- CsYF4 in Cmcm: DFT-r2SCAN enthalpy of formation -3.95 eV/atom
- USb2O6 in C2/m: r²SCAN+U+rVV10 enthalpy of formation -2.32 eV/atom
- TlNdTe4 in P4/nbm: r²SCAN+rVV10 enthalpy of formation -0.86 eV/atom
- Hf6Zr30C36N in Pm, spin-restricted: DFT-r2SCAN enthalpy of formation -0.98 eV/atom
- NdCo9Si2 in I4_1/amd: DFT-r2SCAN enthalpy of formation -0.19 eV/atom
- Bi2GeTe4 in R-3m: HSE06+D3 enthalpy of formation -0.20 eV/atom [measured: formation enthalpy -114 kJ/mol]
- ScTaB4 in Immm: r²SCAN+rVV10 enthalpy of formation -0.97 eV/atom
- ZnTiN2 in R-3m: DFT-r2SCAN enthalpy of formation -0.95 eV/atom
- double perovskite Ba2CaWO6 in Fm-3m, spin-restricted: DFT-r2SCAN enthalpy of formation -3.07 eV/atom
- Hf3Zn2Ga10Al in C2: r²SCAN+rVV10 enthalpy of formation -0.29 eV/atom
- YbAu4 in I4/m: r²SCAN+rVV10 enthalpy of formation -0.56 eV/atom
- Sc4Al3C6 in P6_3/mmc: DFT-r2SCAN enthalpy of formation -0.38 eV/atom
- PdRh2Te6 in C2/m: r²SCAN+rVV10 enthalpy of formation -0.42 eV/atom
- Ti3InO in Cmcm: r²SCAN+rVV10 enthalpy of formation -1.31 eV/atom
- Ga3BN4 in Cm: DFT-HSE06 enthalpy of formation -0.47 eV/atom
- CaPt2In3 in C2/m: DFT-r2SCAN enthalpy of formation -0.68 eV/atom
- CaPd6BAs in F-43m: DFT-r2SCAN enthalpy of formation -0.39 eV/atom
- SrPdTl2 in Cmcm: DFT-r2SCAN enthalpy of formation -0.49 eV/atom
- Ti3NbO in Pm-3m: DFT-r2SCAN enthalpy of formation -1.15 eV/atom
- ErIn(BO3)2 in R-3: DFT-r2SCAN enthalpy of formation -2.84 eV/atom
- Ce3B2N4 in Immm: DFT-r2SCAN enthalpy of formation -1.55 eV/atom
- HfSi2O6 in C2/c: DFT-r2SCAN enthalpy of formation -3.23 eV/atom
- Ca6GeO8 in Fm-3m: DFT-HSE06 enthalpy of formation -2.77 eV/atom
- InSbTe4 in C2/m: r²SCAN+rVV10 enthalpy of formation -0.14 eV/atom
- Nb2Cu2Ga3 in Cmcm: DFT-r2SCAN enthalpy of formation -0.23 eV/atom
- YZrRu2 in P4/mmm: r²SCAN+rVV10 enthalpy of formation -0.54 eV/atom
- ordered NiIn0.2Al0.8 in P4/mmm: DFT-r2SCAN enthalpy of formation -0.56 eV/atom
- Ni2CuB in C2/m: DFT-r2SCAN enthalpy of formation -0.17 eV/atom
- CTe2 in I-42d, no spin: r²SCAN+rVV10 enthalpy of formation 0.95 eV/atom
- trirutile Ta2VO6: DFT-PBEsol enthalpy of formation -2.69 eV/atom
- ReGa26As27 in F-43m: DFT-r2SCAN enthalpy of formation -0.40 eV/atom
- As2Se3 in R-3m: HSE06+D3 enthalpy of formation -0.10 eV/atom [measured: As2Se3 (P21/c): formation enthalpy -85.9 kJ/mol (at 298 K, by fluorine combustion calorimetry)]